DFT-r2SCAN run on Ge2 Ru2 Sm1 in I4/mmm, no. 139 finished: modulus of elasticity in shear = 69 GPa, Young's modulus = 178 GPa
r2SCAN0 run on Br32 Ca16 Cs15 I16 Rh1 in Cm, no. 8 finished: ΔHf = -2.15 eV atom⁻¹
DFT-r2SCAN run on Mo6N7 in Fm-3m, (100) surface finished: surface energy σ = 1.82 J/m2
DFT-r2SCAN run on LiBaSrIrO6 in P4/nmm finished: cell volume per atom = 12.6 Å³/atom
r2SCAN+rVV10 run on Cs1 Si1 in I4₁/a, no. 88 finished: cell volume per atom = 42.2 Å³/atom; vs measured: Cs1 Si1 (P-43n): volume 38.53 Å³/atom (293 K, diffraction)
RPBE run on Fe9 Mn3 Si4 (142) surface in Amm2, no. 38 finished: RPBE adsorption energy of N = -0.92 eV
r2SCAN+rVV10 run on NaBa2Cr4P4 in I4mm finished: modulus of elasticity in shear = 28 GPa, Young's modulus = 71 GPa
DFT-r2SCAN run on Ge2 Pt2 Sm1 (201) surface in P4/nmm, no. 129 finished: surface energy σ = 1.19 J/m2
DFT-r2SCAN run on LiZrPd in P4/nmm finished: ΔHf = -0.47 eV atom⁻¹
r2SCAN+rVV10, without spin-orbit coupling, averaged at 300 K, over all directions run on I3 In1 V1 in Cmcm, no. 63 finished: avg. mh* = 1.82 m_0
r2SCAN+U+rVV10 run on Cu1 O4 Tc1 (110) surface in Fd3̄m, no. 227 finished: surface energy σ = 0.34 J/m2
DFT-r2SCAN run on ordered TiGe₀.₅Si₀.₅ in Pmn2₁, no. 31 finished: ρ = 5.32 g/cm^3, formation energy with respect to competing phases = 30 meV/atom, crystal binding energy relative to isolated atoms = 5.17 eV atom⁻¹, DOS(EF) = 0.23 per eV per atom
G0W0 with spin-orbit coupling run on Mg2GeO4 in Fd-3m finished: computed band gap Eg = 6.56 eV; vs measured: Mg2GeO4 (spinel, Fd-3m): optical gap 5.1 eV (film, spectroscopic ellipsometry)
vdW-DF-cx run on As1 Ge1 in P6̄m2, no. 187 finished: barrier height for layer gliding = 2.13 meV/Å², energy barrier for interlayer sliding at the more resistant gap if two exist = 2.13 meV/Å²
DFT-r2SCAN run on Ba1 O7 Re1 Ta1 in R3̄, no. 148 finished: modulus of elasticity in shear = 25 GPa, Young's modulus = 68 GPa
r2SCAN+rVV10 run on NaTiS4 in P21/c finished: ρ = 2.66 g/cm^3, formation energy with respect to competing phases = 4 meV/atom, crystal binding energy relative to isolated atoms = 4.20 eV atom⁻¹